Calculated properties

Within optB86b-vdW, monoclinic cobalt thiophosphate (#12) is found to have an average volume per atom of 17.4 Å3/atom.

rhombohedral scandium(III) chloride (#148) was studied in PBE0, where its computed band-gap energy equals 6.27 eV.

rhombohedral antimony arsenide (#160) was studied in LAK (remark: it relaxed far from the starting structure), where its average volume per atom equals 34.2 Å3/atom. When SbAs (R-3m) is measured, the volume is 25.35 Å³/atom (diffraction).

zinc blende aluminium arsenide (#216) was studied in BLYP, where its C33 equals 98.9 GPa, its C44 equals 52.1 GPa and its C66 equals 52.1 GPa. Experiment gives it a C44 of 59.4 GPa (cubic, 298 K).

Cs2ZnGe3Te8 (P212121) was studied in PBE0, where its E_form equals -0.51 eV/atom.

orthorhombic potassium tetrathioantimonate was studied in SCAN, where its E_form equals -1.05 eV/atom.

Within r2SCAN+rVV10, MoSi2-type Al2Os is found to have a binding energy per atom relative to free atoms of 5.97 eV/atom.

Within RPBE, rock salt hafnium monocarbide (#225) is found to have a C33 of 474 GPa, a C44 of 169 GPa and a C66 of 169 GPa. Experiment gives it a C44 of 180 GPa (B1 NaCl, 298 K).

cubic elemental sodium (#229) was studied in r2SCAN+D3, where its P-wave velocity equals 3.42 km/s, its transverse sound velocity equals 1.72 km/s and its Debye characteristic temperature equals 161 K. In experiments on it, the longitudinal speed of sound is 3310 m/s (293 K), the transverse speed of sound is 1620 m/s (at 12 MHz) and the Debye temperature is 159 K (calorimetric, specific heat).

Within PET-MAD (a learned potential that was trained on r2SCAN), at its own relaxed structure and not DFT's, monoclinic gold monoselenide (#12) is found to have an E_form of -0.11 eV/atom. In the lab, AuSe (C2/m) shows a formation enthalpy of -0.0412 eV/atom (α, 298 K).

Within r²SCAN, berthierite (FeSb2S4) (#62) is found to have an E_form of -0.34 eV/atom. Experimentally, it has a formation enthalpy of -0.3793 eV/atom (298.15 K, critical compilation of equilibrium and calorimetric data).

fluorite-type strontium dichloride was studied in RPBE, where its zone-center TO phonon frequency equals 107 1/cm. In the lab, it shows a zone-centre TO phonon of 138 cm⁻¹ (single crystal, 300 K, from classical oscillator fit to measured reflectivity, far-infrared reflectivity).

Within r2SCAN+rVV10, orthorhombic cesium tin triiodide (#62) (remark: it relaxed far from the starting structure) is found to have a binding energy per atom relative to free atoms of 2.78 eV/atom.

orthorhombic IrV was studied in r2SCAN+D4, where its E_form equals -0.62 eV/atom.

monoclinic Li2WO6Te (#14) (structure relaxed at the r²SCAN level) was studied in DD-RSH-CAM with spin-orbit coupling, where its computed band-gap energy equals 6.09 eV.

Within revPBE+D3, cubic Cr2Ca3Si3O12 (#230) is found to have an orientation-averaged shear modulus G of 87.6 GPa, an isotropic Young's modulus of 220 GPa, an aggregate Poisson's ratio of 0.254, a C11 of 286 GPa, a C12 of 80.5 GPa and a C13 of 80.5 GPa. Experiment gives it a shear modulus of 92 GPa (uvarovite garnet), a C11 of 304 GPa (uvarovite, garnet, single crystal, 298 K) and a C12 of 91 GPa (uvarovite, garnet, single crystal, 298 K).

Within r²SCAN, orthorhombic BaV2O6·H2O (#19) is found to have an orientation-averaged shear modulus G of 17.7 GPa, an isotropic Young's modulus of 45.3 GPa, an aggregate Poisson's ratio of 0.278, a C11 of 62.1 GPa, a C12 of 30.2 GPa and a C13 of 24.2 GPa.

Heusler MnCo2Ge was studied in r²SCAN, where its binding energy per atom relative to free atoms equals 4.41 eV/atom.

pyrite-type nickel disulphide was studied in PET-OMat (a learned potential that was trained on PBE), at its own relaxed structure and not DFT's, where its E_form equals -0.24 eV/atom. As measured, NiS2 (Pa-3) has a formation enthalpy of -131.4 kJ/mol, or -0.454 eV/atom (298 K).

orthorhombic Ni12LaB6 (#36) was studied in HSEsol, where its average volume per atom equals 9.8 Å3/atom. As measured, it has a volume of 10.37 Å³/atom (diffraction).

rock-salt CaO (Fm-3m) was studied in r2SCAN+D3, where its average volume per atom equals 13.6 Å3/atom. Measurements on it find a volume of 13.95 Å³/atom (298 K, diffraction).

Within PBE+D3, MnP-type chromium monoarsenide is found to have an average volume per atom of 14.7 Å3/atom. When it is measured, the volume is 15.57 Å³/atom (diffraction).

tetragonal MnNa2Ge2Se6 (#140) (based on the r²SCAN-rVV10 crystal structure) was studied in r2SCAN0, where its computed smallest direct gap equals 3.30 eV.

Within rev-vdW-DF2, LuSi (Cmcm) is found to have an average volume per atom of 19.8 Å3/atom.